First-principles data

According to r²SCAN, the (112̄6) surface of Re₃C [R3̄c, #167] has an electron work function of 4.70 eV.
According to GGA-PBEsol, the (110) surface of Mo₃Ir [Pm3̄n, #223] has an electron work function of 4.39 eV.
At the GGA-PBEsol level, the (101) surface of KCu₄Te₂S [P4/mmm, #123] shows an electron work function of 3.87 eV.
At the r²SCAN level, the (211) surface of Ni₂B [I4/mcm, #140] (no spin) shows an electron work function of 5.23 eV.
At the GGA-PBEsol level, the (0001) surface of Ti₂BS [R3̄m, #166] shows an electron work function of 5.01 eV.
At the r²SCAN level, the (11-23) surface of TiTaRe2 [R-3m] shows an electron work function of 4.25 eV.
According to r²SCAN, the (103) surface of SrRh₂Si₂ [I4/mmm, #139] has an electron work function of 3.61 eV.
According to GGA-PBEsol, the (131̄) surface of CoNi₂Si₆ [C2/c, #15] (no spin) has an electron work function of 4.89 eV.
At the r2SCAN+rVV10 level, the (112̄0) surface of HgGeTe [P3m1, #156] shows an electron work function of 4.55 eV.
At the r²SCAN level, the (103) surface of CaCu2Si2 [I4/mmm] shows an electron work function of 3.90 eV.
According to r²SCAN, the (210) surface of Ru2Si [Fm-3m] has an electron work function of 4.86 eV.
At the r²SCAN level, the (101) surface of oP10-FeB₄ shows an electron work function of 4.82 eV.
At the r²SCAN level, the (010) surface of TaPt2 [Immm] shows an electron work function of 5.24 eV.
According to r²SCAN, the (110) surface of RhCuAl₂ [Fm3̄m, #225] has an electron work function of 4.81 eV.
According to GGA-PBEsol, the (112̄6) surface of Mg₂Rh₃Sb [R3̄m, #166] has an electron work function of 4.34 eV.
At the r²SCAN level, the (331) surface of D03 FeCo₃ shows an electron work function of 4.52 eV.
According to r²SCAN, the (111) surface of Fe₇Ni₈Ga [I4/mmm, #139] has an electron work function of 4.85 eV.
At the GGA-PBEsol level, the (110) surface of Y₅GeS₄ [I4/m, #87] shows an electron work function of 2.39 eV.
According to r²SCAN, the (011̄2) surface of CaFe₂As₂ [P3̄m1, #164] has an electron work function of 2.96 eV. When CaFe2As2 (122-type iron arsenide, I4/mmm) is measured, the work function is 2.7 eV ((001) face, photoemission spectroscopy).
At the r²SCAN level, the (101) surface of Na₄Ag₂O [P4/nmm, #129] shows an electron work function of 2.54 eV.
At the r2SCAN+rVV10 level, the (131) surface of Li₂BaIr [Cmcm, #63] shows an electron work function of 2.61 eV.
At the r²SCAN level, the (001) surface of Pd₃Si₂ [P2₁/m, #11] shows an electron work function of 4.89 eV.
At the r²SCAN level, the (101̄) surface of perovskite CaFeO₃ [Pnma, #62] shows an electron work function of 5.59 eV.
According to r²SCAN, the (51-1) surface of MnFe6Co2 [C2/m] has an electron work function of 4.81 eV.